{"compound": "zinc-blende SnGe", "method": "GFN1-xTB (tight binding)", "volume [Å³ per atom]": 28}
{"compound": "SnSi3C4", "space_group": "P-43m", "method": "r2SCAN", "volume [Å³ per atom]": 12}
{"compound": "rock-salt RbBr", "method": "r2SCAN", "volume [Å³ per atom]": 42, "lab value": "volume 40.65 Å³/atom (diffraction)"}
{"compound": "SnSi3", "space_group": "P3m1", "method": "TPSS", "volume [Å³ per atom]": 24}
{"compound": "Hf2Zr5N7", "space_group": "C2/m", "system": "+2.4% (010) biaxial strain", "method": "PBE", "volume [Å³ per atom]": 12}
{"compound": "Au2AgSn", "space_group": "P-6m2", "system": "+2% biaxial strain in the (0001) plane", "method": "PET-OMAD-S (machine-learned potential)", "volume [Å³ per atom]": 22}
{"compound": "TlInClBr", "space_group": "P4mm", "method": "PET-OMat-S (machine-learned potential)", "volume [Å³ per atom]": 32}
{"compound": "rock-salt TaC", "space_group": "Fm-3m", "method": "MS2", "volume [Å³ per atom]": 11, "lab value": "volume 11.04 Å³/atom (diffraction)"}
{"compound": "NdRh3C", "space_group": "Pm-3m", "method": "PET-OMat-S (machine-learned potential)", "volume [Å³ per atom]": 15}
{"compound": "Li2CaSiO4", "space_group": "I-42m", "method": "PET-MAD-S 1.6 (machine-learned potential)", "volume [Å³ per atom]": 10, "lab value": "volume 10.33 Å³/atom (diffraction)"}
{"compound": "Al4PAsSb2", "space_group": "Cm", "system": "+2% (100) biaxial strain", "method": "r2SCAN", "volume [Å³ per atom]": 26}
{"compound": "ScAlAs2", "space_group": "P3m1", "system": "at a pressure of 4 GPa", "method": "PBE", "volume [Å³ per atom]": 25}